Calculated properties

When MgTiO3 (P4mm) is calculated with mBJ, the theoretical smallest direct gap is 4.268 eV. As measured, MgTiO3 (geikielite, R-3) has a band gap of 3.7 eV.
When TiSi2C3 (I-4m2, no. 119) (-1% biaxial strain in the (001) plane) is calculated with GGA-PBE, the theoretical smallest direct gap is 0.836 eV.
We ran PET-OMat-S (machine-learned potential) on MoSi2-type Au2Al (-2% uniaxial strain along [001]) and found that its volume is 17 Å³ per atom.
We ran PET-OMat-S (machine-learned potential) on ScPb2SbO6 (P4/mmm, no. 123) (P4/mmm order with 67% unlike pairs) and found that its energy relative to the Fm-3m order is 39.02 meV/atom.
We ran PET-MAD-S 1.6 (machine-learned potential) on TaVRe2 (P2/m) and found that its shear modulus (Hill average) is 72.85 GPa, its Young's modulus (Hill average) is 194.9 GPa, its Poisson's ratio (Hill average) is 0.338, its longitudinal speed of sound in a polycrystal is 4.228 km/s, its transverse speed of sound in a polycrystal is 2.092 km/s and its elastic Debye temperature is 283.0 K.
When Ba2ZrSnO6 (P4/mmm, no. 123) (-2% uniaxial strain along [001]) is calculated with GGA-PBEsol, the theoretical smallest direct gap is 2.775 eV. In experiments on unstrained BaZr0.5Sn0.5O3 (alloy, Pm-3m), the band gap is 4.2 eV (UV-vis diffuse reflectance at room temperature).
When GaAl2Sb2As (Imm2, no. 44) is calculated with HSE06@PBE, the theoretical band gap is 1.1 eV.
We ran GGA-PBEsol on Nb and found that its density of states within about 0.2 eV of the Fermi level is 1.488 states/eV per atom and its mean Fermi velocity is 5.718 10⁵ m/s.
We ran GGA-PBE on Sr2FeOsO6 (P4/mmm, no. 123) (P4/mmm order with 67% unlike pairs) (remark: doubtful) and found that its density of states within about 0.4 eV of the Fermi level is 0.482 states/eV per atom and its largest spin moment on one atom is 3.516 μB.
We ran PW91 on In2Ga5AlN8 (P3m1, no. 156) and found that its theoretical band gap is 0.6 eV.
When Ge2Si5C5 (Cm, no. 8) is calculated with SevenNet-0 (machine-learned potential), the volume is 14 Å³ per atom.
We ran GGA-PBE on HfPdSi (Pnma, no. 62) (at 5 GPa) (remark: without LO-TO splitting) and found that its highest zone-center phonon is 366 cm⁻¹.
When AlB3N4 (P-4m2, no. 115) (-3% biaxial strain in the (110) plane) is calculated with r²SCAN, the lattice constant a is 2.657 Å, the lattice constant c is 7.533 Å, the density is 3.610 g/cm³, the mean distance to the nearest neighbour is 1.605 Å, the shortest distance from Al to its first shell of neighbours is 1.785 Å and the longest distance from Al to its first shell of neighbours is 1.785 Å.
When TiRuO4 (Pmn21, no. 31) (-1.5% uniaxial strain along [001]) is calculated with GGA-PBE (remark: doubtful), the density of states within about 0.4 eV of the Fermi level is 0.431 states/eV per atom and the spin polarisation near the Fermi level is -12.11 %.
When ScAlO3 (Cm, no. 8) (+2% biaxial strain in the (100) plane) is calculated with GGA-PBE, the volume is 12 Å³ per atom. Experimentally, unstrained ScAlO3 (Pnma) has a volume of 9.30 Å³/atom (293 K, diffraction).
When Zr10SiAsSb6 (P-31m, no. 162) is calculated with DFT-LDA, the lattice constant a is 8.516 Å, the lattice constant c is 5.775 Å, the density is 7.993 g/cm³, the mean distance to the nearest neighbour is 2.796 Å, the shortest distance from Zr to its first shell of neighbours is 2.656 Å and the longest distance from Zr to its first shell of neighbours is 3.111 Å.